Calculated properties

compound, space group, case, functional, remark, result, experimental value
normal spinel magnesium orthostannate, "Fd3̄m, #227", "point defect In_Sn, on 1 of 4 sublattice sites", DFT (r2SCAN), -, total spin moment per cell 0.985 Bohr magnetons; largest atomic spin magnetic moment 0.148 Bohr magnetons, -
WS2, P63/mmc, "sheet, 2 layers", r2SCAN+rVV10, -, calculated E_g (direct) 2.012 eV, "bulk WS2 (P63/mmc): smallest direct gap 2.0 eV (300 K, A exciton transition energy, exciton binding not added)"
Rh2O3(II)-type aluminum(III) oxide, -, -, rigid-ion Morse (force field), -, mean atomic volume 8.2 Å³ per atom, Al2O3 (R-3c): volume 8.50 Å³/atom (diffraction)
InSb (indium monoantimonide), -, "(110)-oriented surface, film thickness 11.5 Å", DFT (r2SCAN), -, ionisation energy 4.74 eV, "ionisation energy 4.77 eV (single crystal, (110) face, photoelectric threshold)"
tetragonal cesium potassium fluoride (CsKF₂), "P4/mmm, #123", -, optB88-vdW, doubtful: it includes the strain energy of another functional's geometry, energy relative to the composition-weighted average of CsF and KF in their Fm3̄m forms 69.26 meV per atom, -
Li4Zn4AsP3, P-43m, "C substituting for As, 1 in 4", r2SCAN+rVV10, doubtful, energy of substitution 3.36 eV, -
monoclinic BiSbSeTe₂, "P2/m, #10", "two-dimensional (2D) nanosheet, 1-layer-thick film", hybrid DFT (HSE06), -, ionisation energy 5.47 eV, -
tetragonal CoPd₂Ni₂ intermetallic, "I4mm, #107", "(110)-oriented surface, film thickness 3.7 Å", DFT (PBEsol), -, electron work function 5.05 eV, -
half-Heusler SnCuMg, -, "neutral point defect Va_Sn, 24 atoms per supercell", DFT (PBE), -, mean outward relaxation of the nearest neighbours around the defect 0.122 Å; largest host-atom relaxation distance 0.122 Å, -
Ru₂Al₃ intermetallic, -, "thin film exposing the (001) face, ~7 Å thick, outermost Al replaced by Cu", DFT (r2SCAN), -, DOS near E_F (about ±0.2 eV) 1.048 states/eV per atom, -
hexagonal tungsten molybdenum carbide (WMo₂C₃), "P6̄m2, #187", -, PET-OMat-S (machine-learned potential), -, Voigt–Reuss–Hill shear modulus 240.1 GPa; E_Hill 588.0 GPa; elastic stiffness c11 642.6 GPa; elastic stiffness c12 193.4 GPa; elastic stiffness c13 169.6 GPa; elastic stiffness c33 874.8 GPa, -
trigonal SnO₂ (tin(IV) oxide), "P3₁21, #152", "(0001)-oriented surface, film thickness 6.3 Å", hybrid DFT (HSE06), -, electron affinity 6.11 eV, SnO2 (P42/mnm): electron affinity 4.8 eV
Al4PAs2Sb, P-42m, "N substituting for P, 1 in 8", SevenNet-0 (machine-learned potential), -, energy of substitution 0.43 eV, -
cubic diamond (carbon), -, -, AM05, -, mean atomic volume 5.6 Å³ per atom, "volume 5.67 Å³/atom (293 K, diffraction)"
monoclinic Li₃Na₃Cl₄Br₂, "C2/m, #12", -, GW (G0W0@PBE), -, calculated band gap E_g 7.56 eV, -
rhombohedral GdY₂Fe₉ intermetallic, "R3m, #160", -, DFT (PBE), -, calculated density 7.620 g/cm³; average nearest-neighbor distance ⟨d_NN⟩ 2.583 Å; length of lattice vector a 5.093 Å; lattice parameter c 24.38 Å; mean nearest-neighbour (NN) distance of yttrium for a coordination number of 16 3.086 Å; mean nearest-neighbour (NN) distance of gadolinium for a coordination number of 16 3.057 Å, -
trigonal TaSi₃C₄, "P3m1, #156", "neutral point defect Va_Si (site 2 of 3), 32 atoms per supercell", DFT (PBEsol), -, mean outward relaxation of the nearest neighbours around the defect 0.172 Å; largest host-atom relaxation distance 0.197 Å, -
orthorhombic nickel monogermanide (001) surface, -, film thickness 8.6 Å, optB88-vdW, -, electron work function 4.71 eV, -
trigonal PdNi₂ intermetallic, "P3̄m1, #164", "(101̄0)-oriented surface, film thickness 4.6 Å", DFT (PBE), -, average nearest-neighbor distance ⟨d_NN⟩ 2.429 Å; height difference between the highest and lowest nuclei in the film 3.252 Å; minimum atomic pair distance r_min 2.366 Å, -
cubic MgTe (magnesium telluride), "Fm3̄m, #225", "(001)-oriented surface, film thickness 14.9 Å", DFT (r2SCAN), -, ionisation energy 5.18 eV, -
orthorhombic PdSeS (010) surface, "Pca2₁, #29", film thickness 17.1 Å, DFT (LDA), -, calculated band gap E_g 0.00 eV, "bulk PdSeS (alloy, Pbca): band gap 0.65 eV"
orthorhombic tungsten molybdenum rhenium selenide (WMo₂ReSe₈), "Imm2, #44", "point defect P_Se (site 3 of 4), dopant: P, 12.5%", PBE+D3(BJ), "doubtful: the average over energy may be far from the value at the Fermi level itself, and can even change the other way", DOS near E_F (about ±0.4 eV) 0.304 states/eV per atom, -
rhombohedral ZnSiN₂ (zinc silicon nitride), "R3m, #160", "(112̄0)-oriented surface, film thickness 7.6 Å", DFT (PBE), -, electron affinity 4.32 eV, -
orthorhombic yttrium vanadium silicide (YVSi₂), "Pmc2₁, #26", "(010)-oriented surface, film thickness 10.7 Å", SevenNet-l3i5 (machine-learned potential), -, surface energy σ 1.33 J m-2, -
tetragonal WMoCuAl₅ intermetallic, "P4/mmm, #123", "point defect Zn_Al (next to 8 Al and 4 W), on 1 of 20 sublattice sites", DFT (PBEsol), -, DOS near E_F (about ±0.4 eV) 0.174 states/eV per atom, -
trigonal Ca₂AsCl, "P3m1, #156", -, DFT (PBE), -, calculated largest energy gap near the Fermi level 1.785 eV; calculated gap between the highest occupied and lowest unoccupied levels 1.785 eV, -
RbNaH2O2, Pm, "neutral H vacancy (site 2 of 2), 48-atom cell", DFT (PBEsol), -, total spin moment per cell 1 Bohr magnetons; largest atomic spin magnetic moment 0.885 Bohr magnetons, -
rhombohedral Cd₅S₄Se (112̄0) surface, "R3m, #160", film thickness 4.2 Å, DFT (PBE), -, average nearest-neighbor distance ⟨d_NN⟩ 2.496 Å; height difference between the highest and lowest nuclei in the film 2.817 Å; minimum atomic pair distance r_min 2.481 Å, -
lonsdaleite germanium (0001) surface, -, H-terminated 13.4 Å slab, RPBE, -, electron work function 3.80 eV, -
rhombohedral Zn₂Cd₂TeSe₃, "R3m, #160", -, DFT (LDA), -, hole conductivity effective mass (directional harmonic mean) 0.177 m0, -
AlAs (aluminium arsenide), -, "(110)-oriented surface, film thickness 10.0 Å", DFT (PBEsol), -, calculated E_g (direct) 1.267 eV, bulk AlAs (F-43m): smallest direct gap 3.0 eV (approximate)
rhombohedral Hf₂CN, "R3̄m, #166", -, DFT (PBE), -, DOS near E_F (about ±0.4 eV) 0.212 states/eV per atom, -